compound	symmetry	system	functional	remark	theoretical band gap [eV]	experimental value
In2ScYN4	Cm, No. 8	-	hybrid DFT (HSE06)	-	2.14	-
Zn2Rb3KSe4	Cm, No. 8	-	r2SCAN0+SOC	-	3.98	-
In2SSe2	Imm2, No. 44	-	hybrid DFT (HSE06)	-	1.79	-
carbon	Fd-3m, No. 227	-	GW (G₀W₀@HSE06)	-	5.90	band gap 5.45 eV (diamond, 298 K)
magnesium metavanadate	C2/m, No. 12	-	DD-RSH-CAM	-	5.78	-
Ga6Ir2CeLa	Amm2, No. 38	-1% biaxial strain in the (001) plane	DFT-PBEsol	-	0.00	-
InB2AsSb2	P3m1	-	BEEF-vdW	-	0.00	-
CdPb3S2Se2	R3m, No. 160	+1.2% shear strain between [11-20] and [1-100]	hybrid DFT (HSE06)	-	1.01	-
Pb2SbI	R-3m, No. 166	-	WC	-	0.00	-
Sc2RbCl7	Cmmm, No. 65	+3% biaxial strain in the (001) plane	hybrid DFT (HSE06)	-	3.85	-
InSbSe3	P21/m	-	rVV10	-	0.00	InSbSe3 (Pnma): band gap 0.92 eV (optical measurement)
Zn6ZrMg2	P6/mmm, No. 191	-	hybrid DFT (HSE06)	-	0.00	-
gallium(III) selenide	I41md, No. 109	+2.4% biaxial strain in the (001) plane	DFT (r2SCAN)	-	2.22	unstrained Ga2Se3 (β, Cc): band gap 1.98 eV (300 K, indirect, optical absorption)
Ga2CuLaCd	I-4m2, No. 119	-	AM05	-	0.00	-
SrYAgSeTe2	Cmcm	-	WC	-	0.85	-
NaLi2MoF6	R-3	-3% uniaxial strain along [0001]	DFT-PBEsol	-	1.98	-
In4MgCaO8	Pm, No. 6	-	PBEsol+D3(BJ)	doubtful: it relaxed to a cell whose proportions differ from the given one's by over 8%	1.35	-
BiTlMgCl6	P312, No. 149	-	RS-DDH	-	5.52	-
LuNaK2F6	I4/m, No. 87	-	hybrid DFT (HSE06)	-	8.46	-
Rh7V	Fm-3m, No. 225	-	hybrid DFT (HSE06)	-	0.00	-
Au3Sn6BiSb2	C2/m	+0.75% uniaxial strain along [001]	HISS	-	0.00	-
cobalt digermanide	Pnnm, No. 58	-	HSE12s	-	0.00	CoGe2 (phase not stated): band gap 0 eV (metallic, no gap)
ZnCd3Se4	P3m1, No. 156	-	evGW0@r2SCAN	-	1.69	-
NaK3Se2	P-4m2, No. 115	on the lattice of K3NaTe2	DFT-PBEsol	-	1.63	-
calcium ferrate(VI)	I41/a, No. 88	-	r2SCAN+rVV10	-	1.31	-
BiGaO4	Cmmm, No. 65	+4.5% shear strain between [100] and [001]	DFT-PBEsol	-	0.00	-
Zn3CdSe2Te2	P3m1, No. 156	-	DFT (LDA)	-	0.00	-
GaIn5P4Sb2	P3m1, No. 156	-	CAM-B3LYP	doubtful	1.66	-
HfMnCuRh	F-43m	-	DFT (r2SCAN)	-	0.00	-
B4P2AsSb	Amm2	-	DFT (r2SCAN)	-	0.78	-
CuPtAg4	C2/m	-	DFT (LDA)	-	0.00	-
Ir3Ru2NiSc6	C2/m, No. 12	-	DFT (r2SCAN)	-	0.00	-